DFT results

We ran rVV10 on a nanosheet of PbSnSe2Te (space group R3m, rhombohedral) (3 layers) and found that its average DOS within approximately ±0.2 eV of the Fermi level is 0.430 states/eV per atom.
When In4AlGa3S3Se5 (space group Pm, monoclinic) is calculated with LDA, the E_f is -0.6 eV/atom.
When a (100)-oriented η2-AlCu surface (10.8 Å film) is calculated with PBEsol, the nearest-neighbor distance averaged over all atoms is 2.443 angstrom, the film thickness (nucleus to nucleus) is 9.570 angstrom and the closest atom–atom distance is 2.320 angstrom.
When the (100) surface of TiSiO4 (space group Pmn21) (8.4 Å film) is calculated with LDA (remark: doubtful: it includes the strain energy of another functional's geometry), the γ_surf is 1.8 J/m².
We ran PBE+D3 on a (010)-oriented Ge2N2O surface (space group Cmc21, orthorhombic) (5.8 Å film) and found that its computed direct band gap is 1.600 eV.
We ran PBEsol on a neutral Ni monovacancy in L10 NiFe (space group P4/mmm, tetragonal) (32-atom cell) and found that its average displacement of first-nearest-neighbor atoms away from the defect site is -0.022 angstrom and its largest displacement of a host atom is 0.035 angstrom.
We ran SCAN on a nanosheet of MnBiSbTe4 (space group R3m, rhombohedral) (2 layers) and found that its VBM depth below vacuum is 4.5 eV.
When a (110)-oriented TiTaC surface (space group Imma, orthorhombic) (8.7 Å film) is calculated with r2SCAN, the average DOS within approximately ±0.2 eV of the Fermi level is 0.580 states/eV per atom.
When Ti3CN2 (space group Immm, orthorhombic) is calculated with PET-OMAD-S (machine-learned potential), the E_f is -1.7 eV/atom.
When a (110)-oriented zinc blende gallium monophosphide surface (space group F-43m, cubic) (11.7 Å film) is calculated with PBE+D3 (remark: doubtful: it includes the strain energy of another functional's geometry), the γ_surf is 1.0 J/m². Experiment gives it a surface energy of 1.9 J/m² (zinc-blende, (110) face).
When a Ta-on-Zr substitution in cubic cobalt zirconium hexafluoride (1 in 4) is calculated with HSE06, the total spin magnetic moment of the cell is 11 Bohr magnetons and the largest local spin magnetic moment μ_spin is 2.628 Bohr magnetons.
When the (100) surface of Fe2Ni3 (space group C2/m) (10.8 Å film) is calculated with PBE, the computed band-gap energy is 0.0 eV.
We ran PBEsol on a S-on-N substitution in wurtzite indium mononitride (1 in 18) and found that its lattice constant a is 3.564 angstrom, its c-axis length is 5.777 angstrom, its average distance from the dopant site to its 4 nearest neighbors is 2.494 angstrom and its relative change in mean atomic volume is 3.190 %.
We ran RPBE on fcc metallic silver and found that its cell volume per atom is 19 A^3/atom. As measured, Ag (Fm-3m) has a volume of 16.87 Å³/atom (diffraction).
When a neutral C monovacancy in Nb2CAs MAX phase (space group P63/mmc, hexagonal) (32-atom cell) is calculated with r2SCAN, the average displacement of first-nearest-neighbor atoms away from the defect site is 0.021 angstrom and the largest displacement of a host atom is 0.037 angstrom.
When a neutral Co monovacancy in FeSi-type cobalt monosilicide (32-atom cell, Si-rich) is calculated with r2SCAN (remark: doubtful: it includes the strain energy of another functional's geometry), the formation enthalpy is 0.3 eV.